{"formula": "Sc2ZrGa", "sg": "P4/mmm, tetragonal", "xc": "SG4", "remark": "without LO-TO splitting", "top optical phonon [cm-1]": 212}
{"formula": "Au3NbTe4", "sg": "P-43m", "xc": "r2SCAN", "remark": "without LO-TO splitting", "top optical phonon [cm-1]": 226}
{"formula": "Sb2Se3 (antimony selenide)", "sg": "P-3m1, trigonal", "expt.": "Sb2Se3 (orthorhombic Pbnm, Pnma): highest zone-centre phonon 213.3 cm⁻¹ (single crystal, Raman spectroscopy)", "xc": "rev-vdW-DF2", "remark": "without LO-TO splitting", "top optical phonon [cm-1]": 202}
{"formula": "Ca3SeC3", "sg": "P-6m2, hexagonal", "case": "uniaxial [0001] strain of -2.25%, laterally clamped", "xc": "B3LYP", "remark": "without LO-TO splitting", "top optical phonon [cm-1]": 1752}
{"formula": "Hf3Ti2In", "sg": "Cmmm, orthorhombic", "xc": "PBEsol", "remark": "without LO-TO splitting", "top optical phonon [cm-1]": 220}
{"formula": "Ti2Pt2Ag2InAl", "sg": "P-4m2, tetragonal", "xc": "PBEsol", "remark": "without LO-TO splitting", "top optical phonon [cm-1]": 288}
{"formula": "Nb4GaSi", "sg": "I422", "xc": "r2SCAN", "remark": "without LO-TO splitting", "top optical phonon [cm-1]": 386}
{"formula": "Co2P2O7", "sg": "C2/m", "xc": "r2SCAN", "remark": "without LO-TO splitting", "top optical phonon [cm-1]": 1152}
{"formula": "NaBaLaCl6", "sg": "P3", "xc": "HSE06", "remark": "without LO-TO splitting", "top optical phonon [cm-1]": 225}
{"formula": "NaCl-type cadmium selenide", "case": "under biaxial strain of +2.4% in the (110) plane, other dimensions fixed", "expt.": "unstrained CdSe (wurtzite, P63mc): zone-centre TO phonon 172 cm⁻¹ (single crystal, E1)", "xc": "r2SCAN", "remark": "without LO-TO splitting", "top optical phonon [cm-1]": 74}
{"formula": "K3Au2Br", "sg": "P4/mmm, tetragonal", "xc": "r2SCAN", "remark": "without LO-TO splitting", "top optical phonon [cm-1]": 149}
{"formula": "TaAgCu4", "sg": "F-43m, cubic", "xc": "r2SCAN", "remark": "without LO-TO splitting", "top optical phonon [cm-1]": 366}